| Formula | System | expt. | Theory | Remark | Highest zone-center phonon frequency [cm-1] |
|---|---|---|---|---|---|
| tetragonal perovskite barium titanium oxide | +2.4% axial strain along [001] at fixed cross-section | unstrained BaTiO3 (P4mm): highest zone-centre phonon = 515 cm⁻¹ (single crystal, Raman) | PBE | without LO-TO splitting | 606 |
| AlB2-type ThAl2 | +2.4% axial strain along [0001] at fixed cross-section | - | r2SCAN | without LO-TO splitting | 395 |